First-principles data

Cs₂RuF₆ in Fm3̄m, cubic; LAK; net moment 0.22 μB/atom
Mn$_7$Pb in Fm$\bar{3}$m, cubic; r2SCAN; net moment 3.51 μB/atom
RuGaO3 in R-3; v2-sregTM; net moment 0.20 μB/atom
Cs$_2$OsCl$_2$Br$_4$ in I4/mmm, tetragonal; PBEsol; net moment 0.22 μB/atom
NiCr2S4 in C2/m; r2SCAN; net moment 0.93 μB/atom
MnAgCu$_2$ in R$\bar{3}$m, rhombohedral, at a pressure of 15 GPa; PBEsol; net moment 0.00 μB/atom
Ti3Cu2In3 in P-62m, +1.6% biaxial strain in the (0001) plane, other dimensions held; rVV10; net moment 0.06 μB/atom
BaCaIr2O8 in C2; SOGGA; net moment 0.17 μB/atom
Ti2Co in I4/mmm; HSE03; net moment 0.18 μB/atom
Co$_2$PdCu$_2$ in C2/m, monoclinic; PBEsol; net moment 0.68 μB/atom
GdHO$_2$ in P2$_1$/m, monoclinic; OFR2; net moment 1.75 μB/atom
InFeRh$_4$Al$_2$ in P4/mmm, tetragonal; PBEsol (remark: not the ground state); net moment 0.51 μB/atom
FePt in R-3m; r²SCAN+SOC; net moment 1.69 μB/atom; vs experimental value: FePt (P4/mmm): saturation moment per atom = 1.7 μB (magnetization)
Sc$_3$Fe$_2$RuSi$_3$ in Amm2, orthorhombic; PBEsol; net moment 0.07 μB/atom
MnFe2Pt2Ni5 in P4mm, -1.2% uniaxial strain along [001]; PBEsol; net moment 1.21 μB/atom
PdNi$_{12}$Ag$_3$ in P4/mmm, tetragonal; PBEsol; net moment 0.41 μB/atom